Computed values

Task: estimate the PBE result for cubic TiSnBa2O6 in Fm-3m (ε_biax = -1% in the (001) plane).
Answer: low-frequency dielectric constant 35.3

Q: What does SCAN give for orthorhombic PtSi (remark: doubtful: it includes the strain energy of another functional's geometry)?
A: The enthalpy of formation is -0.82 eV per atom.
Experiment gives it a formation enthalpy of -120 kJ/mol (298.15 K).

Task: estimate the SevenNet-l3i5 (machine-learned potential) result for trigonal AgRbBr2 in P-3m1.
Answer: C11 25.88 GPa, C12 18.90 GPa, C13 16.50 GPa, C33 38.88 GPa and C44 -2.49 GPa

Q: What does PBE give for InGaO3 in R32 (remark: without LO-TO splitting)?
A: The highest optical phonon frequency at Γ is 598 cm⁻¹.

Q: What does LDA give for rhombohedral MoNb in R-3m?
A: The V/N is 16.4 Å^3/atom.

Task: estimate the GFN1-xTB (tight binding) result for Pb6CdZnSe8 in P2/m.
Answer: Voigt–Reuss–Hill shear modulus 21.15 GPa and aggregate Young's modulus Y (VRH) 57.76 GPa

Q: What does rev-vdW-DF2 give for cubic Al2PdLi in Fm-3m (5 GPa)?
A: The bulk modulus B_0 is 130 GPa.

Task: estimate the PBEsol result for monoclinic SnZrPb2Se6 in Cm (under +0.75% shear between [100] and [010]).
Answer: average electron effective mass 0.51 m₀

Task: estimate the revTPSS result for hexagonal InLi4Ge in P-6m2 (remark: doubtful: it includes the strain energy of another functional's geometry).
Answer: enthalpy of formation -0.25 eV per atom

Task: estimate the LDA result for cubic SnPt in Pm-3m (keeping the CoSn lattice).
Answer: D(E) averaged from about 0.2 eV below to about 0.2 eV above E_F 0.252 states/eV per atom, mean carrier speed at the Fermi energy 11.48 10⁵ m/s, Voigt–Reuss–Hill shear modulus 52.90 GPa, aggregate Young's modulus Y (VRH) 152.6 GPa, C11 459.0 GPa and C12 431.6 GPa

Q: What does rVV10 give for trigonal W4S3Te5 in P3m1?
A: The lowest q = 0 optical phonon frequency ν_opt (minus sign if imaginary) is 14.75 cm⁻¹.

Q: What does PBEsol give for tetragonal NbTi2HfN4 in P4mm?
A: The lattice parameter a is 3.068 angstrom, the lattice parameter c is 8.667 angstrom, the density ρ is 8.614 g/cc, the average nearest-neighbour interatomic distance is 2.105 angstrom, the shortest Ti nearest-neighbour distance is 2.026 angstrom and the maximum first-shell bond length around titanium is 2.208 angstrom.

Task: estimate the PBEsol result for hexagonal ScInO3 in P6_3/mmc (ε_biax = +0.75% in the (0001) plane).
Answer: lattice parameter a 3.449 angstrom, lattice parameter c 12.43 angstrom, density ρ 5.389 g/cc, average nearest-neighbour interatomic distance 2.083 angstrom, shortest Sc nearest-neighbour distance 1.991 angstrom and maximum first-shell bond length around scandium 2.101 angstrom

Task: estimate the PBEsol result for hexagonal Ge3Si in P6_3mc (ε_biax = -1.6% in the (0001) plane) (remark: doubtful: the gap is so narrow that the bands may be crossed or inverted).
Answer: calculated band gap E_g 0.08 eV

Q: What does PW91 give for trigonal CuAgNi in P3m1 (remark: doubtful)?
A: The mean carrier speed at the Fermi energy is 4.767 10⁵ m/s.

Task: estimate the PBEsol result for trigonal Ni2Pd in P-3m1.
Answer: bulk modulus B_0 212 GPa

Q: What does PBE give for MoSi2-type Al2Os (ε_biax = +0.8% in the (001) plane)?
A: The energy relative to the unstrained structure is 2.045 meV atom⁻¹ and the half-trace of the in-plane stress tensor (compression negative) is 2.906 GPa.

Task: estimate the PBEsol result for tetragonal KSbF6 in P4_2/mcm (5 GPa).
Answer: average electron effective mass 0.88 m₀

Task: estimate the r²SCAN0 result for cubic SnBaO3 in Pm-3m (8 GPa).
Answer: calculated band gap E_g 4.42 eV
In experiments on SnBaO3 (Pm-3m) at ambient pressure, the band gap is 3.0 eV.

Task: estimate the PBEsol result for ZrSiO4 in F-43m (on the lattice of TiSiO4) (remark: without LO-TO splitting).
Answer: highest optical phonon frequency at Γ 1256 cm⁻¹
Measurements on unstrained ZrSiO4 (zircon, tetragonal, I41/amd) find a highest zone-centre phonon of 1008 cm⁻¹ (Raman spectroscopy).

Task: estimate the PBE result for Ti6Co3Al7 in Pmm2.
Answer: lattice parameter a 3.785 angstrom, lattice parameter b 3.985 angstrom, lattice parameter c 15.63 angstrom, density ρ 4.599 g/cc, average nearest-neighbour interatomic distance 2.655 angstrom and shortest Co nearest-neighbour distance 2.538 angstrom

Q: What does PBE give for tetragonal ZnCdTe2 in P-4m2 (uniaxial [001] strain of -1.6%)?
A: The lowest q = 0 optical phonon frequency ν_opt (minus sign if imaginary) is 44.19 cm⁻¹.

Q: What does PBE give for tetragonal YOCl in P4/nmm (under +1.12% shear between [001] and [100])?
A: The average nearest-neighbour interatomic distance is 2.524 angstrom, the shortest O nearest-neighbour distance is 2.250 angstrom and the maximum first-shell bond length around oxygen is 2.252 angstrom.

Task: estimate the r2SCAN result for HfZrTi2O8 in C222.
Answer: maximum first-shell bond length around hafnium 2.147 angstrom